Computed values

- CaPd$_{6}$Pt$_{6}$ (Immm, #71): r2SCAN meta-GGA calcium electric field gradient (V$_{zz}$) 0.17 ×10²¹ V/m², EFG asymmetry parameter η at the Ca site 0.25, magnitude of C$_{Q}$(Ca) 0.169 MHz, maximum calcium nuclear quadrupole resonance (NQR) frequency 0.036 MHz
- Ca$_{2}$PtSb (P2$_{1}$/m, #11): r2SCAN+rVV10 antimony electric field gradient (V$_{zz}$) -12.0 ×10²¹ V/m², EFG asymmetry parameter η at the Sb site 0.22, magnitude of C$_{Q}$(Sb) 158 MHz, maximum antimony nuclear quadrupole resonance (NQR) frequency 46.8 MHz
- ZrNiRhZn (I-4m2, #119): r2SCAN meta-GGA zirconium electric field gradient (V$_{zz}$) -0.23 ×10²¹ V/m², EFG asymmetry parameter η at the Zr site 0.00, magnitude of C$_{Q}$(Zr) 0.988 MHz, maximum zirconium nuclear quadrupole resonance (NQR) frequency 0.296 MHz, nickel electric field gradient (V$_{zz}$) -0.21 ×10²¹ V/m², EFG asymmetry parameter η at the Ni site 0.00
- Ti$_{6}$ZnBi (Pm-3, #200): r2SCAN meta-GGA titanium electric field gradient (V$_{zz}$) -2.00 ×10²¹ V/m², EFG asymmetry parameter η at the Ti site 0.40, magnitude of C$_{Q}$(Ti) 11.9 MHz, maximum titanium nuclear quadrupole resonance (NQR) frequency 2.52 MHz, zinc electric field gradient (V$_{zz}$) -0.41 ×10²¹ V/m², EFG asymmetry parameter η at the Zn site 0.00
- SrCuAtO$_{6}$ (P312, #149): r2SCAN+U strontium electric field gradient (V$_{zz}$) -4.91 ×10²¹ V/m², EFG asymmetry parameter η at the Sr site 0.00, magnitude of C$_{Q}$(Sr) 36.2 MHz, maximum strontium nuclear quadrupole resonance (NQR) frequency 6.03 MHz, copper electric field gradient (V$_{zz}$) 0.87 ×10²¹ V/m², EFG asymmetry parameter η at the Cu site 0.05
- BaCaCdBr$_{6}$ (P-31c, #163): r2SCAN+rVV10 barium electric field gradient (V$_{zz}$) -0.20 ×10²¹ V/m², EFG asymmetry parameter η at the Ba site 0.00, magnitude of C$_{Q}$(Ba) 1.17 MHz, maximum barium nuclear quadrupole resonance (NQR) frequency 0.583 MHz, calcium electric field gradient (V$_{zz}$) 0.188 ×10²¹ V/m², EFG asymmetry parameter η at the Ca site 0.00
- KTl2AuO2 (Pnnm): r2SCAN+rVV10 oxygen electric field gradient (V$_{zz}$) 8.23 ×10²¹ V/m², EFG asymmetry parameter η at the O site 0.24, magnitude of C$_{Q}$(O) 5.10 MHz, maximum oxygen nuclear quadrupole resonance (NQR) frequency 1.51 MHz
- Pb$_{6}$Bi$_{2}$Se$_{2}$S$_{7}$ (R-3m, #166): r2SCAN+rVV10 bismuth electric field gradient (V$_{zz}$) -0.16 ×10²¹ V/m², EFG asymmetry parameter η at the Bi site 0.00, magnitude of C$_{Q}$(Bi) 1.64 MHz, maximum bismuth nuclear quadrupole resonance (NQR) frequency 0.273 MHz, selenium electric field gradient (V$_{zz}$) -4.79 ×10²¹ V/m², EFG asymmetry parameter η at the Se site 0.00
- Sc$_{4}$CoRh (C2/c, #15): r2SCAN meta-GGA cobalt electric field gradient (V$_{zz}$) -2.98 ×10²¹ V/m², EFG asymmetry parameter η at the Co site 0.11, magnitude of C$_{Q}$(Co) 30.3 MHz, maximum cobalt nuclear quadrupole resonance (NQR) frequency 6.48 MHz, rhodium electric field gradient (V$_{zz}$) 6.97 ×10²¹ V/m², EFG asymmetry parameter η at the Rh site 0.56
- Cs$_{4}$GeS$_{4}$ (P4$_{2}$/nmc, #137): r2SCAN+rVV10 cesium electric field gradient (V$_{zz}$) 5.98 ×10²¹ V/m², EFG asymmetry parameter η at the Cs site 0.86, magnitude of C$_{Q}$(Cs) 0.496 MHz, maximum cesium nuclear quadrupole resonance (NQR) frequency 0.098 MHz, germanium electric field gradient (V$_{zz}$) 0.92 ×10²¹ V/m², EFG asymmetry parameter η at the Ge site 0.00
- MgZrIn$_{2}$ (I4/mmm, #139): r2SCAN meta-GGA magnesium electric field gradient (V$_{zz}$) 1.20 ×10²¹ V/m², EFG asymmetry parameter η at the Mg site 0.07, magnitude of C$_{Q}$(Mg) 5.78 MHz, maximum magnesium nuclear quadrupole resonance (NQR) frequency 1.73 MHz, zirconium electric field gradient (V$_{zz}$) 0.75 ×10²¹ V/m², EFG asymmetry parameter η at the Zr site 0.00
- Rb₃CeBi₃S₈ (R-3m, rhombohedral): r2SCAN+rVV10 rubidium electric field gradient (V$_{zz}$) -5.43 ×10²¹ V/m², EFG asymmetry parameter η at the Rb site 0.39, magnitude of C$_{Q}$(Rb) 17.5 MHz, maximum rubidium nuclear quadrupole resonance (NQR) frequency 8.98 MHz, cerium electric field gradient (V$_{zz}$) 6.57 ×10²¹ V/m², EFG asymmetry parameter η at the Ce site 0.00
- Na$_{2}$USn$_{2}$S$_{6}$ (C2/m, #12): r2SCAN+rVV10 sodium electric field gradient (V$_{zz}$) 0.161 ×10²¹ V/m², EFG asymmetry parameter η at the Na site 0.64, magnitude of C$_{Q}$(Na) 0.405 MHz, maximum sodium nuclear quadrupole resonance (NQR) frequency 0.216 MHz, tin electric field gradient (V$_{zz}$) 4.00 ×10²¹ V/m², EFG asymmetry parameter η at the Sn site 0.03
- WMoNi$_{2}$P$_{4}$ (P-6m2, #187): r2SCAN meta-GGA nickel electric field gradient (V$_{zz}$) -2.03 ×10²¹ V/m², EFG asymmetry parameter η at the Ni site 0.00, magnitude of C$_{Q}$(Ni) 7.93 MHz, maximum nickel nuclear quadrupole resonance (NQR) frequency 3.97 MHz
- BaMnN$_{2}$ (Cmce, #64): r2SCAN meta-GGA barium electric field gradient (V$_{zz}$) -12.7 ×10²¹ V/m², EFG asymmetry parameter η at the Ba site 0.97, magnitude of C$_{Q}$(Ba) 72.7 MHz, maximum barium nuclear quadrupole resonance (NQR) frequency 41.6 MHz, manganese electric field gradient (V$_{zz}$) 1.08 ×10²¹ V/m², EFG asymmetry parameter η at the Mn site 0.66
- K$_{3}$LiPu$_{2}$O$_{9}$ (P-3m1, #164): r2SCAN+U lithium electric field gradient (V$_{zz}$) 0.00 ×10²¹ V/m²
- MnCr$_{2}$GeTe$_{6}$ (R3, #146): r2SCAN+rVV10 manganese electric field gradient (V$_{zz}$) 0.42 ×10²¹ V/m², EFG asymmetry parameter η at the Mn site 0.00, magnitude of C$_{Q}$(Mn) 3.36 MHz, maximum manganese nuclear quadrupole resonance (NQR) frequency 1.01 MHz, germanium electric field gradient (V$_{zz}$) 1.53 ×10²¹ V/m², EFG asymmetry parameter η at the Ge site 0.00
- RhIrGa2 (P4/mmm): r2SCAN meta-GGA rhodium electric field gradient (V$_{zz}$) 0.72 ×10²¹ V/m², EFG asymmetry parameter η at the Rh site 0.00, gallium electric field gradient (V$_{zz}$) -0.06 ×10²¹ V/m², EFG asymmetry parameter η at the Ga site 0.00, magnitude of C$_{Q}$(Ga) 0.237 MHz, maximum gallium nuclear quadrupole resonance (NQR) frequency 0.118 MHz
- Zr2Cu2Si2AsP (P4mm): r2SCAN meta-GGA arsenic electric field gradient (V$_{zz}$) 11.7 ×10²¹ V/m², EFG asymmetry parameter η at the As site 0.00, magnitude of C$_{Q}$(As) 87.9 MHz, maximum arsenic nuclear quadrupole resonance (NQR) frequency 43.9 MHz, phosphorus electric field gradient (V$_{zz}$) 3.18 ×10²¹ V/m², EFG asymmetry parameter η at the P site 0.00
- Ag6ThF12 (R-3): r2SCAN meta-GGA silver electric field gradient (V$_{zz}$) 3.42 ×10²¹ V/m², EFG asymmetry parameter η at the Ag site 0.28, thorium electric field gradient (V$_{zz}$) 9.94 ×10²¹ V/m², EFG asymmetry parameter η at the Th site 0.00, magnitude of C$_{Q}$(Th) 747 MHz, maximum thorium nuclear quadrupole resonance (NQR) frequency 224 MHz
- MgMn$_{2}$Te$_{4}$ (Fd-3m, #227): r2SCAN+rVV10 magnesium electric field gradient (V$_{zz}$) 0.00 ×10²¹ V/m², manganese electric field gradient (V$_{zz}$) -0.27 ×10²¹ V/m², EFG asymmetry parameter η at the Mn site 0.00, magnitude of C$_{Q}$(Mn) 2.14 MHz, maximum manganese nuclear quadrupole resonance (NQR) frequency 0.641 MHz, tellurium electric field gradient (V$_{zz}$) -7.85 ×10²¹ V/m²
- Zr$_{4}$Pt$_{2}$N (Fd-3m, #227): r2SCAN meta-GGA nitrogen electric field gradient (V$_{zz}$) 0.83 ×10²¹ V/m², EFG asymmetry parameter η at the N site 0.00, magnitude of C$_{Q}$(N) 0.410 MHz, maximum nitrogen nuclear quadrupole resonance (NQR) frequency 0.308 MHz
- TaNi9Al2 (P4/mmm): r2SCAN meta-GGA tantalum electric field gradient (V$_{zz}$) 2.47 ×10²¹ V/m², EFG asymmetry parameter η at the Ta site 0.00, magnitude of C$_{Q}$(Ta) 189 MHz, maximum tantalum nuclear quadrupole resonance (NQR) frequency 40.6 MHz, aluminum electric field gradient (V$_{zz}$) 0.04 ×10²¹ V/m², EFG asymmetry parameter η at the Al site 0.00
- Ca$_{3}$InSn$_{2}$ (P4/mmm, #123): r2SCAN meta-GGA indium electric field gradient (V$_{zz}$) 6.59 ×10²¹ V/m², EFG asymmetry parameter η at the In site 0.00, magnitude of C$_{Q}$(In) 123 MHz, maximum indium nuclear quadrupole resonance (NQR) frequency 20.5 MHz, tin electric field gradient (V$_{zz}$) -6.55 ×10²¹ V/m², EFG asymmetry parameter η at the Sn site 0.00
- SrSnO$_{3}$ (R-3c, #167): r2SCAN meta-GGA strontium electric field gradient (V$_{zz}$) 4.54 ×10²¹ V/m², EFG asymmetry parameter η at the Sr site 0.00, magnitude of C$_{Q}$(Sr) 33.5 MHz, maximum strontium nuclear quadrupole resonance (NQR) frequency 5.59 MHz, tin electric field gradient (V$_{zz}$) 1.20 ×10²¹ V/m², EFG asymmetry parameter η at the Sn site 0.00; vs measured: SrSnO3 (Pnma): field gradient asymmetry 0.73 (for Sr, by nuclear magnetic resonance), quadrupole coupling 31.6 MHz (for Sr, for ⁸⁷Sr, by nuclear magnetic resonance)
- CuInZrTe$_{3}$ (Cmcm, #63): r2SCAN+rVV10 copper electric field gradient (V$_{zz}$) 0.85 ×10²¹ V/m², EFG asymmetry parameter η at the Cu site 0.17, magnitude of C$_{Q}$(Cu) 4.54 MHz, maximum copper nuclear quadrupole resonance (NQR) frequency 2.28 MHz, indium electric field gradient (V$_{zz}$) -1.67 ×10²¹ V/m², EFG asymmetry parameter η at the In site 0.45
- La$_{3}$Zn$_{2}$Al$_{9}$ (Immm, #71): r2SCAN meta-GGA zinc electric field gradient (V$_{zz}$) 1.43 ×10²¹ V/m², EFG asymmetry parameter η at the Zn site 0.93, magnitude of C$_{Q}$(Zn) 4.21 MHz, maximum zinc nuclear quadrupole resonance (NQR) frequency 1.13 MHz
- Th$_{2}$GeSe (R-3m, #166): r2SCAN+rVV10 thorium electric field gradient (V$_{zz}$) 3.25 ×10²¹ V/m², EFG asymmetry parameter η at the Th site 0.00, magnitude of C$_{Q}$(Th) 245 MHz, maximum thorium nuclear quadrupole resonance (NQR) frequency 73.4 MHz, germanium electric field gradient (V$_{zz}$) 1.57 ×10²¹ V/m², EFG asymmetry parameter η at the Ge site 0.00
- Sc$_{8}$As$_{3}$PSe$_{3}$ (R-3m, #166): r2SCAN meta-GGA selenium electric field gradient (V$_{zz}$) 0.82 ×10²¹ V/m², EFG asymmetry parameter η at the Se site 0.78
- Tb$_{2}$CuGe$_{6}$ (Amm2, #38): r2SCAN meta-GGA copper electric field gradient (V$_{zz}$) -1.07 ×10²¹ V/m², EFG asymmetry parameter η at the Cu site 0.28, magnitude of C$_{Q}$(Cu) 5.69 MHz, maximum copper nuclear quadrupole resonance (NQR) frequency 2.88 MHz
- Mn$_{2}$RhN (R-3m, #166): r2SCAN meta-GGA manganese electric field gradient (V$_{zz}$) -2.64 ×10²¹ V/m², EFG asymmetry parameter η at the Mn site 0.18, magnitude of C$_{Q}$(Mn) 21.0 MHz, maximum manganese nuclear quadrupole resonance (NQR) frequency 6.27 MHz, rhodium electric field gradient (V$_{zz}$) 1.45 ×10²¹ V/m², EFG asymmetry parameter η at the Rh site 0.05
- NiWO$_{4}$ (P2$_{1}$/c, #14): r2SCAN+U nickel electric field gradient (V$_{zz}$) -2.92 ×10²¹ V/m², EFG asymmetry parameter η at the Ni site 0.74, magnitude of C$_{Q}$(Ni) 11.5 MHz, maximum nickel nuclear quadrupole resonance (NQR) frequency 6.23 MHz, tungsten electric field gradient (V$_{zz}$) -48.5 ×10²¹ V/m², EFG asymmetry parameter η at the W site 0.27